Relaxed structures from a DFT study of Sc on Bi's site in Bi2Se3 (R-3m)

They can include metastable forms and reference structures, such as a clean host or a free molecule. Learned potentials proposed many of the starting structures, and made any amorphous part.

A periodic cell (Bi19ScSe30), relaxed in r2SCAN+rVV10:
50
Lattice="-10.3616 3.5894 0 -4.1447 -4.7858 -9.76 -6.217 -5.9823 9.76" pbc="T T T"
Bi -12.427 -2.391 -7.812
Bi -8.293 -2.4 -7.821
Se -14.512 -3.582 -6.272
Se -10.354 -3.597 -6.27
Se -6.23 -3.598 -6.273
Se -12.426 0.021 -6.264
Se -16.591 -4.797 -3.486
Se -12.451 -4.795 -3.471
Se -8.292 -4.794 -3.474
Se -14.507 -1.209 -3.491
Se -10.339 -1.222 -3.455
Se -6.224 -1.2 -3.469
Bi -18.668 -5.973 -1.917
Bi -14.525 -5.989 -1.925
Bi -10.366 -5.985 -1.91
Bi -6.225 -5.99 -1.942
Bi -12.437 -2.404 -1.924
Bi -8.295 -2.395 -1.908
Bi -4.14 -2.385 -1.948
Bi -10.357 1.211 -1.912
Se -16.588 -7.173 0.005
Se -12.441 -7.177 0.002
Se -8.297 -7.189 0.001
Se -10.356 -3.587 0.006
Se -8.297 -0.002 0.009
Se -4.154 0.001 -0.003
Se -0.008 0.003 0.001
Se -6.098 -3.656 0.077
Se -14.51 -3.458 0.078
Se -12.554 -0.064 0.074
Sc -14.503 -1.197 1.739
Bi -12.443 -4.752 1.947
Bi -8.252 -4.793 1.945
Bi -10.394 -1.211 1.943
Bi -6.198 -1.236 1.935
Bi -2.094 -1.234 1.934
Bi -10.367 -8.37 1.956
Bi -16.561 -4.748 1.95
Se -6.055 -5.889 3.341
Se -4.142 -2.569 3.33
Se -12.59 -2.302 3.339
Se -14.499 -5.968 3.492
Se -10.355 -5.957 3.496
Se -8.295 -2.394 3.487
Se -8.278 -7.184 6.273
Se -14.547 -3.613 6.287
Se -10.39 -3.559 6.283
Se -6.229 -3.589 6.281
Bi -8.299 -4.771 7.84
Bi -12.453 -4.783 7.858

A periodic cell (Bi19ScSe30, charge +2), relaxed in r2SCAN+rVV10:
50
Lattice="-10.3616 3.5894 0 -4.1447 -4.7858 -9.76 -6.217 -5.9823 9.76" pbc="T T T"
Bi -8.272 -2.477 -7.818
Bi -12.378 -2.314 -7.758
Se -10.337 -3.594 -6.25
Se -6.196 -3.595 -6.253
Se -14.462 -3.527 -6.233
Se -12.388 0.088 -6.248
Se -16.603 -4.807 -3.509
Se -12.45 -4.81 -3.492
Se -8.312 -4.783 -3.508
Se -14.485 -1.212 -3.529
Se -10.337 -1.208 -3.48
Se -6.213 -1.178 -3.482
Bi -6.244 -6.01 -1.977
Bi -12.482 -2.391 -2.016
Bi -8.306 -2.408 -1.982
Bi -4.125 -2.367 -1.979
Bi -18.663 -5.964 -1.887
Bi -14.529 -5.96 -1.945
Bi -10.363 -6.011 -1.932
Bi -10.385 1.208 -1.898
Se -10.369 -10.735 -0.002
Se -8.271 -7.16 0.006
Se -16.576 -7.143 0.042
Se -12.435 -7.145 0.011
Se -6.149 -3.626 0.029
Se -14.512 -3.449 -0.003
Se -4.115 -0.045 -0.004
Se -10.28 -3.624 0.125
Se -12.494 -0.068 0.056
Se -8.417 -0.034 0.141
Sc -14.518 -1.02 1.496
Bi -10.358 -8.355 1.947
Bi -16.507 -4.811 1.904
Bi -12.584 -4.847 1.92
Bi -8.447 -4.7 1.872
Bi -2.051 -1.196 1.942
Bi -10.242 -1.043 1.937
Bi -6.142 -1.223 1.951
Se -4.113 -2.548 3.295
Se -14.53 -6.085 3.484
Se -10.429 -5.912 3.47
Se -15.743 -2.403 3.474
Se -13.357 -2.443 3.479
Se -8.286 -2.359 3.476
Se -8.239 -7.144 6.237
Se -10.438 -3.571 6.269
Se -6.219 -3.601 6.266
Se -14.515 -3.671 6.426
Bi -8.265 -4.782 7.832
Bi -12.375 -4.784 7.859

A periodic cell (Bi37ScSe57), relaxed in r2SCAN+rVV10:
95
Lattice="-4.1447 9.5717 -9.76 -14.5063 3.5894 0 -4.1447 11.9646 9.76" pbc="T T T"
Se -4.146 9.572 -9.746
Bi -16.578 11.96 -7.812
Bi -12.432 11.969 -7.811
Bi -8.292 11.968 -7.814
Se -4.143 7.172 -6.261
Se -14.505 10.767 -6.258
Se -10.362 10.765 -6.26
Se -6.217 10.767 -6.261
Se -16.579 14.357 -6.259
Se -12.422 14.368 -6.259
Se -8.286 14.366 -6.255
Se -10.357 5.979 -3.475
Se -6.21 5.984 -3.468
Se -16.577 9.571 -3.471
Se -12.428 9.568 -3.471
Se -8.28 9.569 -3.469
Se -4.138 9.569 -3.486
Se -10.326 13.139 -3.452
Se -14.497 13.157 -3.466
Se -6.211 13.154 -3.469
Se -16.574 16.744 -3.469
Se -12.45 16.731 -3.454
Se -8.297 16.749 -3.475
Bi -12.431 4.781 -1.922
Bi -8.29 4.784 -1.911
Bi -4.14 4.784 -1.912
Bi -14.497 8.364 -1.917
Bi -10.359 8.37 -1.911
Bi -6.211 8.375 -1.927
Bi -12.424 11.948 -1.893
Bi -16.567 11.961 -1.931
Bi -8.284 11.963 -1.913
Bi -18.645 15.556 -1.93
Bi -14.493 15.555 -1.915
Bi -10.349 15.551 -1.893
Bi -6.219 15.562 -1.915
Bi -12.438 19.15 -1.91
Bi -8.291 19.143 -1.924
Bi -16.579 19.152 -1.916
Se -10.358 3.588 0.013
Se -6.213 3.593 0.014
Se -2.071 3.592 0.013
Se -12.431 7.177 0.011
Se -8.285 7.178 0.01
Se -14.5 10.76 0.006
Se -10.353 10.763 0.014
Se -8.289 14.347 0.015
Se -12.435 14.351 0.017
Se -18.651 17.945 0.006
Se -14.511 17.942 0.013
Se -10.361 17.939 0.017
Se -20.726 21.533 0.012
Se -16.578 21.536 0.012
Se -12.437 21.532 0.019
Se -4.141 7.31 0.088
Se -6.099 10.698 0.089
Se -16.69 14.287 0.085
Sc -4.147 9.565 1.74
Bi -14.511 5.989 1.948
Bi -10.358 5.982 1.95
Bi -6.193 13.117 1.949
Bi -16.605 16.71 1.946
Bi -12.443 16.739 1.946
Bi -8.286 16.734 1.947
Bi -18.653 20.327 1.949
Bi -14.517 20.325 1.949
Bi -10.365 20.332 1.946
Bi -6.198 6.021 1.953
Bi -16.596 9.608 1.952
Bi -12.431 9.568 1.954
Bi -8.246 9.561 1.957
Bi -10.367 13.149 1.953
Bi -14.548 13.15 1.95
Se -16.736 12.053 3.346
Se -18.651 15.368 3.344
Se -6.063 8.461 3.352
Se -14.514 8.387 3.5
Se -10.346 8.374 3.503
Se -12.45 11.961 3.501
Se -8.282 11.959 3.507
Se -14.517 15.543 3.503
Se -10.365 15.548 3.502
Se -6.21 15.533 3.497
Se -16.59 19.122 3.5
Se -12.437 19.137 3.502
Se -14.513 10.769 6.283
Se -10.358 10.774 6.288
Se -6.221 10.767 6.286
Se -16.581 14.353 6.28
Se -12.432 14.356 6.288
Se -8.288 14.392 6.307
Se -18.651 17.932 6.284
Bi -14.509 13.162 7.838
Bi -10.369 13.166 7.858
Bi -6.207 13.16 7.855

A periodic cell (Bi19ScSe30), relaxed in HSE06:
50
Lattice="-10.3616 3.5894 0 -4.1447 -4.7858 -9.76 -6.217 -5.9823 9.76" pbc="T T T"
Bi -12.428 -2.396 -7.834
Bi -8.287 -2.395 -7.838
Se -14.511 -3.583 -6.32
Se -10.352 -3.595 -6.333
Se -6.229 -3.599 -6.326
Se -12.424 0.017 -6.323
Se -16.591 -4.79 -3.427
Se -12.457 -4.788 -3.421
Se -8.294 -4.793 -3.408
Se -14.509 -1.213 -3.447
Se -10.342 -1.226 -3.398
Se -6.219 -1.199 -3.42
Bi -18.672 -5.974 -1.898
Bi -14.526 -5.991 -1.91
Bi -10.375 -5.986 -1.894
Bi -6.222 -5.983 -1.921
Bi -12.446 -2.402 -1.902
Bi -8.295 -2.386 -1.896
Bi -4.147 -2.391 -1.928
Bi -10.357 1.218 -1.897
Se -16.589 -7.175 0.002
Se -12.439 -7.179 -0.001
Se -8.297 -7.189 -0.002
Se -10.355 -3.586 0.002
Se -8.297 -0.002 0.005
Se -4.154 0.003 -0.006
Se -6.1 -3.655 0.079
Se -14.508 -3.455 0.083
Se -12.553 -0.064 0.077
Sc -14.503 -1.195 1.703
Bi -10.367 -8.373 1.938
Bi -12.444 -4.751 1.929
Bi -8.241 -4.792 1.93
Bi -16.554 -4.748 1.934
Bi -10.396 -1.212 1.926
Bi -6.192 -1.245 1.916
Bi -2.092 -1.242 1.918
Se -6.05 -5.89 3.293
Se -4.139 -2.569 3.283
Se -12.59 -2.302 3.283
Se -14.497 -5.962 3.448
Se -10.351 -5.959 3.437
Se -8.29 -2.393 3.435
Se -8.291 -7.187 6.334
Se -14.554 -3.619 6.339
Se -10.385 -3.56 6.345
Se -6.231 -3.59 6.335
Bi -12.46 -4.783 7.878
Bi -8.294 -4.77 7.862
Se -6.226 -5.979 9.758

A periodic cell (Bi19ScSe30, charge +2), relaxed in HSE06:
50
Lattice="-10.3616 3.5894 0 -4.1447 -4.7858 -9.76 -6.217 -5.9823 9.76" pbc="T T T"
Bi -8.269 -2.478 -7.835
Bi -12.374 -2.316 -7.775
Se -10.336 -3.588 -6.296
Se -6.192 -3.594 -6.299
Se -14.454 -3.514 -6.267
Se -12.388 0.08 -6.291
Se -16.603 -4.797 -3.464
Se -12.456 -4.804 -3.452
Se -8.31 -4.774 -3.466
Se -14.478 -1.215 -3.491
Se -10.337 -1.211 -3.441
Se -6.213 -1.175 -3.44
Bi -6.245 -6.008 -1.956
Bi -12.493 -2.387 -1.999
Bi -8.308 -2.407 -1.973
Bi -4.131 -2.368 -1.951
Bi -18.667 -5.958 -1.871
Bi -14.535 -5.957 -1.938
Bi -10.364 -6.012 -1.92
Bi -10.379 1.215 -1.894
Se -10.372 -10.73 -0.012
Se -8.269 -7.16 0
Se -16.578 -7.136 0.039
Se -12.431 -7.14 0.01
Se -6.139 -3.63 0.036
Se -14.516 -3.451 0.002
Se -4.113 -0.044 -0.007
Se -10.272 -3.625 0.128
Se -12.501 -0.069 0.061
Se -8.427 -0.036 0.141
Sc -14.515 -1.038 1.484
Bi -10.355 -8.356 1.928
Bi -12.587 -4.856 1.902
Bi -16.504 -4.822 1.886
Bi -8.466 -4.685 1.851
Bi -6.127 -1.231 1.934
Bi -2.057 -1.204 1.927
Bi -10.223 -1.025 1.922
Se -4.111 -2.553 3.263
Se -14.528 -6.083 3.44
Se -10.434 -5.913 3.426
Se -15.73 -2.422 3.449
Se -8.275 -2.348 3.433
Se -13.369 -2.463 3.454
Se -8.251 -7.15 6.288
Se -10.443 -3.576 6.321
Se -6.225 -3.598 6.311
Se -14.517 -3.661 6.442
Bi -12.379 -4.778 7.866
Bi -8.258 -4.791 7.852

A periodic cell (Bi19ScSe30), relaxed in DD-RSH-CAM:
50
Lattice="-10.3616 3.5894 0 -4.1447 -4.7858 -9.76 -6.217 -5.9823 9.76" pbc="T T T"
Bi -12.428 -2.396 -7.828
Bi -8.287 -2.394 -7.833
Se -14.51 -3.582 -6.303
Se -10.351 -3.594 -6.316
Se -6.229 -3.598 -6.311
Se -12.425 0.019 -6.306
Se -14.509 -1.214 -3.464
Se -16.592 -4.791 -3.443
Se -12.457 -4.789 -3.437
Se -8.294 -4.794 -3.422
Se -10.341 -1.228 -3.412
Se -6.218 -1.198 -3.435
Bi -18.672 -5.975 -1.904
Bi -14.526 -5.99 -1.916
Bi -10.375 -5.985 -1.899
Bi -6.222 -5.984 -1.926
Bi -12.446 -2.401 -1.908
Bi -8.293 -2.387 -1.9
Bi -4.147 -2.392 -1.934
Bi -10.359 1.217 -1.902
Se -16.589 -7.175 0.002
Se -12.439 -7.178 -0.001
Se -8.297 -7.189 -0.002
Se -10.355 -3.586 0.002
Se -8.298 -0.003 0.004
Se -4.154 0.002 -0.006
Se -6.098 -3.656 0.082
Se -14.509 -3.453 0.086
Se -12.556 -0.066 0.079
Sc -14.503 -1.194 1.707
Bi -10.367 -8.373 1.943
Bi -12.443 -4.753 1.934
Bi -8.242 -4.792 1.935
Bi -16.554 -4.749 1.939
Bi -10.394 -1.211 1.932
Bi -6.193 -1.244 1.921
Bi -2.091 -1.241 1.923
Se -6.045 -5.888 3.302
Se -4.139 -2.573 3.292
Se -12.594 -2.3 3.291
Se -14.497 -5.961 3.466
Se -10.351 -5.958 3.456
Se -8.29 -2.392 3.453
Se -8.292 -7.188 6.318
Se -14.555 -3.621 6.323
Se -10.385 -3.561 6.329
Se -6.231 -3.59 6.32
Bi -12.459 -4.782 7.873
Bi -8.294 -4.771 7.856
Se -6.226 -5.979 9.758

A periodic cell (Bi19ScSe30, charge +2), relaxed in DD-RSH-CAM:
50
Lattice="-10.3616 3.5894 0 -4.1447 -4.7858 -9.76 -6.217 -5.9823 9.76" pbc="T T T"
Bi -8.268 -2.467 -7.826
Bi -12.38 -2.322 -7.775
Se -10.337 -3.587 -6.289
Se -6.192 -3.594 -6.288
Se -14.454 -3.523 -6.255
Se -12.385 0.082 -6.287
Se -16.605 -4.799 -3.465
Se -12.46 -4.804 -3.461
Se -8.309 -4.775 -3.464
Se -14.476 -1.22 -3.506
Se -6.215 -1.175 -3.451
Se -10.342 -1.212 -3.445
Bi -6.239 -6.006 -1.96
Bi -12.491 -2.391 -2
Bi -8.307 -2.404 -1.973
Bi -4.135 -2.372 -1.965
Bi -18.667 -5.965 -1.876
Bi -14.536 -5.954 -1.938
Bi -10.366 -6.011 -1.925
Bi -10.375 1.216 -1.89
Se -10.373 -10.729 -0.009
Se -8.27 -7.161 0.004
Se -16.578 -7.138 0.041
Se -12.432 -7.14 0.008
Se -6.14 -3.627 0.034
Se -14.512 -3.451 0.004
Se -4.113 -0.043 -0.006
Se -10.272 -3.628 0.128
Se -12.501 -0.068 0.06
Se -8.423 -0.037 0.139
Sc -14.516 -1.039 1.481
Bi -10.357 -8.357 1.935
Bi -12.585 -4.853 1.903
Bi -16.499 -4.818 1.891
Bi -8.453 -4.687 1.853
Bi -6.139 -1.227 1.936
Bi -2.047 -1.203 1.933
Bi -10.227 -1.032 1.919
Se -4.112 -2.556 3.253
Se -10.429 -5.907 3.424
Se -8.279 -2.351 3.439
Se -14.526 -6.07 3.456
Se -13.368 -2.462 3.456
Se -15.734 -2.417 3.455
Se -8.246 -7.151 6.285
Se -10.444 -3.576 6.326
Se -6.223 -3.602 6.308
Se -14.517 -3.664 6.432
Bi -8.258 -4.786 7.844
Bi -12.387 -4.78 7.867
